Calculations on TiZrO4 (I41md, no. 109) (pressurized to 3 GPa) with revTPSS yield a hole mass (harmonic mean over directions) of 1.991 m_e. Calculations on Al4CuIr3 (P4/mmm, no. 123) with DFT (PBEsol) yield a density of states within about 0.4 eV of the Fermi level of 0.220 states/eV per atom. Calculations on V6WPd (I4/mmm) with r2SCAN meta-GGA yield a density of 9.058 g/cm³, a mean distance to the nearest neighbour of 2.576 Å, a lattice constant a of 4.242 Å, a lattice constant c of 12.14 Å and a mean distance from the V site to its 14 nearest neighbours of 2.774 Å. Calculations on Cu3P2 (P42/nmc, no. 137) with DFT (PBEsol) yield a formation energy of 0.0 eV/atom. With r2SCAN meta-GGA, we obtain for TaMnCu6 (P4/mmm) a lowest optical phonon at the zone centre (negative if imaginary) of -65.67 cm⁻¹. With r2SCAN meta-GGA, we obtain for GaCu2AgS4 (Pmn21, no. 31) a density of 4.668 g/cm³, a mean distance to the nearest neighbour of 2.292 Å, a lattice constant a of 7.607 Å, a lattice constant b of 6.407 Å, a lattice constant c of 6.319 Å and a mean distance from the Cu site to its 4 nearest neighbours of 2.266 Å. Calculations on GaFe6Ta (P4/mmm, no. 123) with DFT (PBEsol) yield a density of states within about 0.2 eV of the Fermi level of 0.754 states/eV per atom, a spin polarisation near the Fermi level of -46.10 % and a largest spin moment on one atom of 2.087 μB. With PET-OMat-S (machine-learned potential), we obtain for PdIr5 (P4/mmm, no. 123) an elastic constant C44 of 179.3 GPa, a Poisson's ratio (Hill average) of 0.266, a longitudinal speed of sound in a polycrystal of 5.023 km/s, a transverse speed of sound in a polycrystal of 2.834 km/s and an elastic Debye temperature of 383.8 K. With HSE06 hybrid DFT, we obtain for Al2B2N3As (P3m1, no. 156) (constrained to the Ga2B2N3As lattice) a calculated band gap of 0.0 eV. With HSE06 hybrid DFT, we obtain for SnTi2PbO6 (Amm2, no. 38) (-1.5% axial strain in the [100] direction) a calculated smallest direct gap of 2.635 eV, an energy relative to the unstrained cell of 1.145 meV/atom and a uniaxial stress, positive in tension of -1.846 GPa. With SevenNet-0 (machine-learned potential), we obtain for Ni3Co7Fe2 (Cm, no. 8) (remark: without LO-TO splitting) a highest zone-center phonon of 297 cm-1. With SevenNet-l3i5 (machine-learned potential), we obtain for Ni3IrY4 (I4/mmm, no. 139) an elastic constant C44 of 17.33 GPa, a Poisson's ratio (Hill average) of 0.380, a longitudinal speed of sound in a polycrystal of 3.993 km/s, a transverse speed of sound in a polycrystal of 1.759 km/s and an elastic Debye temperature of 218.5 K. Calculations on AgK5O2Se (P4/mmm, no. 123) with HSE06 hybrid DFT yield a volume of 29 Å³/atom. With HSE06+D3(BJ), we obtain for GaCuCl4 (P-1, no. 2) a calculated smallest direct gap of 3.578 eV. With r2SCAN meta-GGA, we obtain for Mn3Cr5Fe3Si5 (R3m) (-1.5% biaxial strain in the (0001) plane) (remark: doubtful) a spin polarisation near the Fermi level of -80.10 %, a largest spin moment on one atom of 3.143 μB, an energy relative to the unstrained cell of -124.4 meV/atom and a mean in-plane stress, positive in tension of -5.715 GPa. Calculations on Mg3Au4 (Immm, no. 71) with SevenNet-l3i5 (machine-learned potential) yield a formation energy of -0.6 eV/atom. Calculations on Al3Ni2 (I4/mmm, no. 139) (+2.4% axial strain in the [100] direction) with r2SCAN meta-GGA yield a calculated band gap of 0.0 eV. With WC, we obtain for CoIn4 (Ibam, no. 72) a calculated band gap of 0.0 eV. Calculations on 1T-NiLi2O2 (parallel spins) with HSE06 hybrid DFT yield a largest spin moment on one atom of 1.682 μB. Calculations on InNaPH (P63mc, no. 186) with DFT (PBEsol) yield a calculated smallest direct gap of 1.391 eV. With r2SCAN meta-GGA, we obtain for MgBi2O4 (C2/m) (remark: doubtful) an electron effective mass of 0.66 m_e. Calculations on Ge3Si2C (Cm, no. 8) (+1% (001) biaxial strain) with GFN1-xTB (tight binding) yield an energy relative to the unstrained cell of 1.963 meV/atom and a mean in-plane stress, positive in tension of 1.714 GPa. With r2SCAN meta-GGA, we obtain for wurtzite BeO a volume of 7 Å³/atom. Measurements on it find a volume of 6.90 Å³/atom (diffraction). Calculations on Zr2Fe3Ni (R-3m) with r2SCAN+rVV10 (remark: not the ground state) yield a formation energy of -0.2 eV/atom.